Calculated properties

According to PBE, Co4OsN4 (space group P-43m) (constrained to the Mg4OsN4 lattice) has a DOS spin polarization near EF of -36.82 % and a largest single-site spin moment (m_max) of 1.869 Bohr magnetons.
According to WC, a freestanding sheet of Bi3GaSe3Te3 has a calculated bandgap energy of 0.49 eV.
According to PBEsol, Sr3P4 (space group Fdd2) (constrained to the Sr3As4 lattice) has a ⟨dNN⟩ of 2.615 Å and a mean first-shell distance at the P site of 2.277 Å.
At the PBEsol level, tetragonal zirconium dioxide ([100] axis strained uniaxially by -1.6%) shows an ε(0) of 54.7. Measurements on unstrained ZrO2 (tetragonal, P42/nmc) find a static permittivity of 26 (ceramic, 298 K, at 100 kHz).
According to PBEsol, CsK (space group Pm-3m) has a mean density of states in a window of roughly ±0.2 eV centred on EF of 0.979 states/eV per atom and a Fermi-surface average of vF of 4.296 10⁵ m/s.
At the PBEsol level, MgHf2O5 (space group Cmcm) shows a Debye characteristic temperature from elastic data of 426.4 K.
According to rigid-ion Morse (force field), cubic perovskite STO (under 16 GPa pressure) has a frequency of the lowest Γ-point optical mode (negative values denote imaginary frequencies) of 200.9 cm^-1.
According to PBE, NaAu2 (space group Fd-3m) (under 2.5 GPa pressure) has a mean density of states in a window of roughly ±0.2 eV centred on EF of 0.235 states/eV per atom, a VRH shear modulus G of 30.53 GPa, an E_Hill of 81.95 GPa, a C11 of 114.8 GPa, a C12 of 72.30 GPa and a C44 of 38.92 GPa.
At the LDA level, TaReS3Se (space group P3m1) shows a mean density of states in a window of roughly ±0.2 eV centred on EF of 0.756 states/eV per atom.
According to EAM (force field), AgCuAl2 (space group P2/m) (+2.4% biaxial strain in the (001) plane, other dimensions held) (remark: doubtful: it relaxed to a cell whose proportions differ from the given one's by over 8%) has a strain energy of 14.54 meV per atom and an average of the two in-plane principal stresses (tension taken as positive) of 5.769 GPa.
According to PET-OMat-S (machine-learned potential), TiWCo6 (space group P4/mmm) has a C44 of 173.0 GPa, a Poisson's ratio (Voigt–Reuss–Hill average) of 0.254, a longitudinal sound velocity vl (polycrystalline) of 5.951 km s⁻¹, a transverse elastic wave velocity in the polycrystal of 3.417 km s⁻¹ and a Debye characteristic temperature from elastic data of 500.9 K.
At the PBEsol level, fluorite-type chromium dioxide shows a volume of 8.4 Å3/atom. As measured, CrO2 (P42/mnm) has a volume of 9.50 Å³/atom (diffraction).
According to PBEsol, Li2In2SeS3 (space group C2) has an ε(0) of 8.4.
According to r2SCAN, TlS2VO8 (space group P-1) has a net spin moment of 0.17 Bohr magnetons per atom.
At the rev-vdW-DF2 level, MoW3Te8 (space group Imm2) shows a frequency of the lowest Γ-point optical mode (negative values denote imaginary frequencies) of 18.85 cm^-1.
According to PBEsol, CoAs2 (space group Pnnm) has a mean density of states in a window of roughly ±0.2 eV centred on EF of 0.345 states/eV per atom.
According to PBEsol, Ge4SSe2Te (space group Pm) (+2% isotropic strain within the (001) plane) has a calculated direct gap Eg,dir of 0.768 eV.
According to PET-MAD-S 1.6 (machine-learned potential), zinc silicon nitride (space group P-6m2) (remark: doubtful: it includes the strain energy of another functional's geometry) has an E_f of 0.32 eV per atom.
According to PBEsol, chromium tantalate (space group I4_1md) (+1.6% isotropic strain within the (110) plane) has a net spin moment of 0.50 Bohr magnetons per atom.
At the PBEsol level, MgTaNbO6 (space group P-42_1m) ([001] axis strained uniaxially by -2.4%) shows a strain energy of 6.818 meV per atom and a uniaxial tensile stress (negative in compression) of -8.074 GPa.
According to PBEsol, AuZn (space group P63/mmc) has a volume of 18.1 Å3/atom. In experiments on AuZn (Pm-3m), the volume is 16.23 Å³/atom (diffraction).
At the PET-OMat-S+D3(BJ) (machine-learned potential) level, wurtzite zinc telluride (space group P6_3mc) ([0001] axis strained uniaxially by -3%) shows a strain energy of 7.421 meV per atom and a uniaxial tensile stress (negative in compression) of -2.800 GPa.
According to LDA, 2H-BaMnO3 (space group P63/mmc) has a largest single-site spin moment (m_max) of 2.072 Bohr magnetons. Experimentally, BaMnO3 (P63/mmc) has an ordered moment of 1.31 μB (for Mn, 1.7 K, neutron powder diffraction).
According to PBEsol, silver (under uniaxial strain of +2% in the [001] direction, other dimensions fixed) has a mean density of states in a window of roughly ±0.2 eV centred on EF of 0.266 states/eV per atom, a Fermi-surface average of vF of 14.12 10⁵ m/s, a strain energy of 2.205 meV per atom and a uniaxial tensile stress (negative in compression) of 2.564 GPa.
According to PBE, Zn5S3Se2 (space group Cm) (+1% uniaxial strain along [001]) has a conduction-band effective mass of 0.13 m0.
According to PBE, Ni3Cu3In2 (space group R-3m) has a density ρ of 9.041 g/cm3, a ⟨dNN⟩ of 2.598 Å, an a-axis lattice constant of 4.243 Å, a lattice constant c of 21.08 Å and an avg. NN distance at the In site (14 neighbors) of 2.784 Å.
According to PBEsol, HfTi3O8 (space group Pmmm) has a calculated direct gap Eg,dir of 1.849 eV.
At the r2SCAN level, HfWO4 (space group Pc) ([001]–[010] shear strain: +3.6%) shows a mean density of states in a window of roughly ±0.4 eV centred on EF of 0.319 states/eV per atom.
According to AM05, SnGeBi2Te5 (space group R3m) (remark: doubtful: the gap is so narrow that the bands may be inverted) has a conduction-band effective mass of 0.18 m0.
According to r2SCAN, indium antimonide (space group P4/mmm) (relaxed from P4/mmm) has an E_f of 0.15 eV per atom. In the lab, InSb (F-43m) shows a formation enthalpy of -7.44 kcal/mol (298 K).
According to PBE, Ba3TaTi2O9 (space group P4/mmm) (remark: doubtful) has a mean density of states in a window of roughly ±0.4 eV centred on EF of 0.196 states/eV per atom.
At the WC level, ilmenite-type MgSnO3 (space group R-3) (-1.5% biaxial strain in the (0001) plane, other dimensions held) shows a harmonic average of the effective mass of holes over crystal directions of 1.855 m0, a strain energy of 6.641 meV per atom and an average of the two in-plane principal stresses (tension taken as positive) of -6.363 GPa.